{"compound": "body-centered cubic V", "method": "r2SCAN", "cohesive energy [eV per atom]": 4.67, "measured": "cohesive energy 514.2 kJ/mol (enthalpy of atomisation)"}
{"compound": "sillenite-type Bi12TiO20", "method": "rVV10", "volume [Å³/atom]": 17, "measured": "volume 16.09 Å³/atom (293 K, diffraction)"}
{"compound": "Gd2 O3", "space_group": "Ia-3, cubic", "method": "r²SCAN+rVV10", "cohesive energy [eV per atom]": 7.20}
{"compound": "Al2 Fe3 Si4", "space_group": "Cmcm, orthorhombic", "method": "HSEsol", "computed band gap [eV]": 0.0}
{"compound": "Li2SiO3", "space_group": "Cmc21", "method": "HSE06", "formation energy [eV/atom]": -2.6, "measured": "formation enthalpy -1649.5 kJ/mol, or -2.8493 eV/atom (orthorhombic, 298.15 K)"}
{"compound": "SrTa2O6", "space_group": "Pnma", "method": "r²SCAN+D4", "lattice constant a [Å]": 11.021, "lattice constant b [Å]": 7.624, "lattice constant c [Å]": 5.612, "measured": "a = 11.013, b = 7.632, c = 5.621 Å (diffraction, on the paper's own axes)"}
{"compound": "B6 Nd1", "space_group": "Pm-3m, cubic", "method": "PBEsol", "bulk modulus [GPa]": 181, "measured": "bulk modulus 205 GPa (200 K, from elastic constants)"}
{"compound": "MnGa4", "space_group": "Im-3m", "method": "r2SCAN", "longitudinal speed of sound [km/s]": 5.27, "transverse speed of sound [km/s]": 3.23, "Debye temperature [K]": 410, "measured": "Debye temperature 389 K (cubic PtHg4 type, calorimetric, relaxation calorimetry)"}
{"compound": "PdGa", "space_group": "P213", "method": "r2SCAN", "cohesive energy [eV per atom]": 4.13}
{"compound": "wurtzite ZnO", "method": "PBEsol", "lattice constant a [Å]": 3.231, "lattice constant c [Å]": 5.216, "measured": "a = 3.249, c = 5.207 Å (wurtzite, 298 K, natural zincite)"}
{"compound": "galena (PbS)", "space_group": "Fm-3m, cubic", "method": "rVV10", "formation energy [eV/atom]": -0.6, "measured": "formation enthalpy -100 kJ/mol (298 K)"}
{"compound": "In1 P1 S4", "space_group": "I-4, tetragonal", "system": "with r2SCAN cell and atomic positions", "method": "r²SCAN0", "computed least direct gap [eV]": 4.58, "measured": "band gap 3.44 eV"}
{"compound": "columbite-(Mn) (MnNb2O6)", "method": "r²SCAN+D4, with HSE06's ε∞", "static dielectric constant": 23, "measured": "static permittivity 22.4 (ceramic, microwave frequency)"}
{"compound": "L21 Pd2HfGa", "method": "PBE0", "formation energy [eV/atom]": -0.9}
{"compound": "CaWO4", "space_group": "I41/a", "system": "on the r2SCAN structure", "method": "DD-r²SCANH with spin-orbit coupling", "computed least direct gap [eV]": 6.98}
{"compound": "Sb2O5", "space_group": "C2/c", "method": "optB86b-vdW", "formation energy [eV/atom]": -1.4, "measured": "formation enthalpy -230 kcal/mol (291 K)"}
{"compound": "zinc blende ZnS", "space_group": "F-43m, cubic", "method": "optB88-vdW", "bulk modulus [GPa]": 72, "measured": "bulk modulus 77.1 GPa (cubic)"}
{"compound": "AlCl3", "space_group": "C2/m", "method": "HSE06", "lattice constant a [Å]": 5.975, "lattice constant b [Å]": 10.349, "lattice constant c [Å]": 6.994, "cell angle β [degrees]": 105.75, "measured": "a = 5.914, b = 10.234, c = 6.148 Å (diffraction structure refinement, on the paper's own axes)"}
{"compound": "Cu2 S4 Sn1 Tl2", "space_group": "Ibam, orthorhombic", "method": "B3LYP", "lattice constant a [Å]": 5.597, "lattice constant b [Å]": 11.688, "lattice constant c [Å]": 13.954, "measured": "a = 5.379, b = 11.268, c = 13.413 Å (175 K, diffraction, on the paper's own axes)"}
{"compound": "fluorite-type AuGa2", "method": "PBE0", "volume [Å³/atom]": 19, "measured": "volume 18.57 Å³/atom (diffraction)"}
{"compound": "wurtzite GaN", "space_group": "P63mc", "system": "on the r2SCAN structure", "method": "r²SCAN with independent particles and r²SCAN's gap", "electronic permittivity": 5.37, "measured": "electronic permittivity 5.35"}
{"compound": "CdCl2-type NiCl2", "method": "r2SCAN", "lattice constant c [Å]": 17.996, "measured": "a = 3.465, c = 17.304 Å (single crystal, single-crystal X-ray diffraction)"}
{"compound": "Ge1 K4 P4 S12", "space_group": "C2/c, monoclinic", "method": "RPBE", "remark": "it relaxed far from the starting structure", "lattice constant a [Å]": 14.104, "lattice constant b [Å]": 8.497, "lattice constant c [Å]": 25.138, "cell angle β [degrees]": 105.86}
{"compound": "Nd3Ga3Ge2O10S3", "space_group": "P-62c", "method": "revPBE+D3", "volume [Å³/atom]": 15}